DFT results

In the lab, unstrained WSnO4 (Pnna) shows a volume of 13.65 Å³/atom (diffraction). PET-OMAD-S (machine-learned potential) gives WSnO4 in P4/mmm (-1.2% biaxial strain in the (110) plane) a cell volume per atom of 10.3 Å^3/atom.
DFT-PBE predicts that CuAu-I ordered InGaAs2 in P-4m2 has a cell volume per atom of 26.6 Å^3/atom.
CHGNet 0.3.0 (machine-learned potential) predicts that kesterite SnCu2MgS4 (uniaxial [001] strain of +1.5%) has a cell volume per atom of 21.0 Å^3/atom.
DFT (LDA) predicts that AgMo in Cmmm has a cell volume per atom of 15.4 Å^3/atom.
PET-OMat-S (machine-learned potential) gives KLi6Sc in R-3m a cell volume per atom of 27.7 Å^3/atom.
Experiment gives unstrained RuP2 (Pnnm) a volume of 14.42 Å³/atom (diffraction). DFT-r2SCAN gives marcasite-type RuP2 in Pnnm (uniaxial [100] strain of +2%) a cell volume per atom of 14.7 Å^3/atom.
MACE-MPA-0 (machine-learned potential) predicts that Zn7S4Se3 in R3m has a cell volume per atom of 21.7 Å^3/atom.
DFT-PBE predicts that InKH2O2 in Amm2 has a cell volume per atom of 16.1 Å^3/atom.
Experimentally, SiO2 (P3121) has a volume of 12.58 Å³/atom (diffraction). PBE+D3(BJ) gives fluorite-type SiO2 a cell volume per atom of 8.0 Å^3/atom.
PET-OMat-S (machine-learned potential) gives InSc2BN4 in Cmmm a cell volume per atom of 10.9 Å^3/atom.
DFT-PBEsol predicts that InGaAl2N4 in P-42m (-0.8% uniaxial strain along [001]) has a cell volume per atom of 11.8 Å^3/atom.
Measurements on Ta (P-421m) find a volume of 18.41 Å³/atom (diffraction). DFT-r2SCAN predicts that hcp Ta has a cell volume per atom of 18.6 Å^3/atom.
r2SCAN+rVV10 gives HfTe2 in P-3m1 a cell volume per atom of 30.9 Å^3/atom.
PET-OMat-S (machine-learned potential) gives WMoO6 in Pmm2 (-2% biaxial strain in the (010) plane) a cell volume per atom of 13.8 Å^3/atom.
PET-MAD-S 1.6+D3(BJ) (machine-learned potential) gives ordered Ge0.2Si0.8C in I-4 (uniaxial [110] strain of -2%) a cell volume per atom of 10.4 Å^3/atom.
DFT-r2SCAN gives InFe2Tm in Fm-3m (remark: doubtful) a cell volume per atom of 17.5 Å^3/atom.